First-principles data

cubic TiAl3; GGA-PBEsol; heat of formation: -0.38 eV per atom; vs observed: TiAl3 (I4/mmm): formation enthalpy = -147.7 kJ/mol (298 K, direct reaction calorimetry)
monoclinic Be2Ge2PBi3 [C2]; PET-OMat-S (machine-learned potential); heat of formation: 0.16 eV per atom
MgTi2Pd3 [P4/mmm]; r2SCAN+D3(BJ); heat of formation: -0.60 eV per atom
tetragonal intermetallic TaTi3 [I4/mmm]; RPA@r2SCAN; heat of formation: 0.09 eV per atom
tetragonal intermetallic AlIrZn2 [I-4m2]; r²SCAN; heat of formation: -0.43 eV per atom
InGaPAs [Pmn21]; GGA-PBEsol; heat of formation: -0.26 eV per atom
orthorhombic niobium vanadium carbide NbV3C4 [Pmmm]; vdW-DF2; heat of formation: -0.45 eV per atom
cubic barium yttrium oxide BaY2O4 [Fd-3m]; r2SCAN+D3(BJ); heat of formation: -3.61 eV per atom
tetragonal SnSi5C6 [P-4m2]; r2SCAN+D3(BJ); heat of formation: -0.14 eV per atom
NaGeCl3 [R3c]; LDA (remark: doubtful: it includes the strain energy of another functional's geometry); heat of formation: -1.32 eV per atom
rhombohedral MgGeN2 [R-3m]; PET-MAD-S 1.6 (machine-learned potential); heat of formation: -0.05 eV per atom
trigonal Hf2ReS3Te3 [P3m1]; r2SCAN+rVV10; heat of formation: -0.91 eV per atom
YZrNi4Al2 [P-6m2]; r2SCAN+rVV10; heat of formation: -0.58 eV per atom
triclinic Na2YAgI5Br [P1]; r²SCAN; heat of formation: -1.50 eV per atom
In5GaAs2Bi4 [C2]; PET-OMAD-S (machine-learned potential); heat of formation: -0.01 eV per atom
orthorhombic vanadium tin tungsten sulfide V2SnWS8 [Pmm2]; GGA-PBEsol (remark: doubtful: it includes the strain energy of another functional's geometry); heat of formation: -0.65 eV per atom
tetragonal Ba2AlO3Cl [P4/nmm]; MACE-MPA-0 (machine-learned potential); heat of formation: -2.83 eV per atom
tetragonal strontium copper iridium germanide SrCuIrGe2 [I-4m2]; r²SCAN; heat of formation: -0.48 eV per atom
tetragonal LaScCu2O2Te2 [P4mm]; WC (remark: doubtful: it includes the strain energy of another functional's geometry); heat of formation: -1.78 eV per atom
MgSc2InN [P4/mmm]; rev-vdW-DF2; heat of formation: -1.01 eV per atom
cubic intermetallic ScNiSn [F-43m]; r2SCAN+rVV10; heat of formation: -0.67 eV per atom
orthorhombic Sc3As2Se [Immm]; r²SCAN; heat of formation: -1.75 eV per atom
Ba2CdO3 [Immm]; SevenNet-0 (machine-learned potential); heat of formation: -2.00 eV per atom
fergusonite LaNbO4 [C2/c]; r²SCAN (remark: doubtful: it includes the strain energy of another functional's geometry); heat of formation: -3.42 eV per atom
trigonal cesium scandium tungsten oxide CsScW2O8 [P-3m1]; GGA-PBEsol; heat of formation: -2.55 eV per atom
monoclinic Pb2CdO2I2 [C2/m]; rVV10; heat of formation: -1.18 eV per atom
hexagonal yttrium silver silicide YAgSi [P-62m]; r²SCAN; heat of formation: -0.65 eV per atom
Cs2Ga2BiAsO [Cm]; LDA; heat of formation: -0.83 eV per atom
hexagonal potassium beryllium phosphide KBeP [P63/mmc]; r²SCAN; heat of formation: -0.56 eV per atom
tetragonal sodium silver chloride NaAg2Cl3 [I4/mmm]; r2SCAN+D3(BJ); heat of formation: -1.14 eV per atom
monoclinic ScAs3Se4Te2 [Cm]; r2SCAN+D3(BJ); heat of formation: -0.48 eV per atom
monoclinic intermetallic YScW10 [C2/m]; GGA-PBEsol; heat of formation: 0.20 eV per atom